PET-OMAD-S (machine-learned potential) run on tetragonal AuAg3Ta4Zr4 (space group I4mm) finished: G_VRH = 47.64 GPa, Young's modulus (Voigt–Reuss–Hill average) = 127.8 GPa, largest normal-mode wavenumber at the simulation cell's Brillouin-zone center = 196.4 cm^-1, energy of mixing ΔE_mix (reference states: ZrTaAg and ZrTaAu, both in space group P4/nmm) = -4.042 meV atom⁻¹, Poisson's ratio (Voigt–Reuss–Hill average) = 0.341, longitudinal sound speed in the polycrystalline material = 4.065 km s⁻¹
r2SCAN meta-GGA run on tetragonal CdRb2Br4 (space group I4/mmm) finished: E_f = -1.71 eV atom⁻¹
DFT (PBEsol) run on trigonal LiCsTeCl6 (space group P312), under 8 GPa (remark: without LO-TO splitting) finished: ω_max(Γ) = 399 cm^-1
DFT-LDA run on InAlP2 (space group P-4m2), at 1.5 GPa finished: calculated bandgap energy = 1.29 eV [expt.: Al0.5In0.5P (alloy, F-43m): smallest direct gap 2.69 eV (film, 5 K)]
DFT-LDA run on rock-salt AgCl (space group Fm-3m) finished: atomic volume = 19.2 A^3/atom [expt.: volume 21.33 Å³/atom (diffraction)]
DFT (PBEsol) run on orthorhombic TiZr2VN4 (space group Cmmm) finished: bulk modulus B = 267 GPa
PBEsol+D3(BJ) run on triclinic CdKSbBrCl5 (space group P1) (remark: doubtful: it includes the strain energy of another functional's geometry) finished: E_f = -1.29 eV atom⁻¹
HSE06 hybrid DFT run on orthorhombic ZrHf2N (space group Cmmm), -1.2% [010] uniaxial strain finished: lowest ω_opt(Γ) (< 0 if imaginary) = 121.4 cm^-1
PET-OMat-S (machine-learned potential) run on orthorhombic CuIr2Y2 (space group Immm) finished: E_f = -0.69 eV atom⁻¹
r2SCAN meta-GGA run on rhombohedral PtTa4 (space group R-3m) finished: crystal density = 17.61 g/cm3, mean nearest-neighbor separation = 2.784 Å, lattice parameter a = 4.622 Å, c lattice constant = 14.05 Å, average of the 14 shortest interatomic distances from the Ta site = 3.010 Å
r2SCAN meta-GGA run on triclinic LiY3La2S8 (space group P1) finished: effective mass of electrons = 0.75 m_e
DFT (PBEsol) run on ScAlN2 (space group P-4m2), at 4 GPa (remark: without LO-TO splitting) finished: ω_max(Γ) = 672 cm^-1
r2SCAN meta-GGA run on Bi2GeO5 (space group Cmc21), +2% biaxial strain in the (001) plane finished: lattice parameter a = 16.04 Å, cell length b = 5.629 Å, c lattice constant = 5.364 Å, crystal density = 7.826 g/cm3, mean nearest-neighbor separation = 1.957 Å, shortest center-to-vertex distance in the O coordination polyhedron = 1.740 Å [expt.: Bi2GeO5 (Cmc21): a = 15.667, b = 5.493, c = 5.376 Å (diffraction, on the paper's own axes)]
LDA+SOC run on 1T-TaTe2 (space group P-3m1) finished: DOS within ~0.2 eV of E_F = 0.607 states/eV per atom, average Fermi velocity = 5.019 10⁵ m/s
BEEF-vdW run on orthorhombic BiIrTe (space group Pca21) finished: E_f = -0.17 eV atom⁻¹
DFT (PBEsol) run on tetragonal AuPO4 (space group I-4), lattice parameters set to AuAsO4 values finished: calculated bandgap energy = 1.39 eV